{"formula": "orthorhombic MgB2C2", "sg": "Pbcn", "xc": "PBE", "bulk modulus K [GPa]": 156}
{"formula": "monoclinic La4O4SeS", "sg": "P2/m", "xc": "PBE", "computed band-gap energy [eV]": 2.7}
{"formula": "triclinic Ga(OH)F2", "sg": "P1", "xc": "r2SCAN+rVV10", "magnetic moment per atom [μ_B/atom]": 0.0}
{"formula": "orthorhombic Sr2MnCuP2F", "sg": "Pmmn", "xc": "r2SCAN", "magnetic moment per atom [μ_B/atom]": 0.0}
{"formula": "rhombohedral NiMnSe2", "sg": "R3m", "xc": "r2SCAN", "magnetic moment per atom [μ_B/atom]": 0.8}
{"formula": "monoclinic Rb2AgTaSe4", "sg": "C2", "xc": "r2SCAN", "ρ [g cm⁻³]": 4.77, "energy relative to competing phases [meV atom⁻¹]": 21, "atomization energy per atom [eV per atom]": 3.89}
{"formula": "dehydroxylated pyrophyllite (Al2Si4O11)", "sg": "P-1", "xc": "r2SCAN+D4", "formation energy per atom [eV per atom]": -3.1}
{"formula": "cobaltite (cobalt sulfarsenide)", "xc": "mBJ", "computed mBJ band gap indirectness (E_dir − E_g) [eV]": 0.33}
{"formula": "Ruddlesden–Popper Sr3Ti2O7", "sg": "I4/mmm", "xc": "r2SCANh", "computed band-gap energy [eV]": 3.2, "measured": "band gap 3.44 eV (powder, 295 K, diffuse reflectance)"}
{"formula": "tetragonal FrMn2As2", "sg": "I4/mmm", "xc": "r2SCAN", "formation energy per atom [eV per atom]": -0.6}
{"formula": "hexagonal HfZr4Sb4", "sg": "P-6c2", "xc": "r2SCAN+rVV10", "formation energy per atom [eV per atom]": -0.8}
{"formula": "LiZnPS4", "sg": "I41", "xc": "r2SCAN", "formation energy per atom [eV per atom]": -0.7}